{"formula": "ZnLa", "sg": "Pm-3m, No. 221", "case": "pressurized to 2 GPa", "xc": "PBE", "volume per atom [Å3/atom]": 26.1, "expt.": "ZnLa (Pm-3m) at ambient pressure: volume 26.37 Å³/atom (diffraction)"}
{"formula": "Tl", "sg": "P63/mmc", "case": "at 0.5 GPa", "xc": "PBEsol", "density of states within about 0.2 eV of the Fermi energy [states/eV per atom]": 0.403, "mean Fermi velocity ⟨v_F⟩ [10⁵ m/s]": 11.83, "VRH shear modulus G [GPa]": 6.60, "VRH-averaged elastic modulus E [GPa]": 18.75, "C11 [GPa]": 43.52, "C12 [GPa]": 37.70, "expt.": "Tl (P63/mmc) at ambient pressure: C12 35.4 GPa (single crystal, 300 K); Tl (alpha, hcp, P63/mmc) at ambient pressure: C11 40.83 GPa (single crystal, 295 K, adiabatic); Tl (hcp, P63/mmc) at ambient pressure: shear modulus 2.75 GPa, Young's modulus 8 GPa"}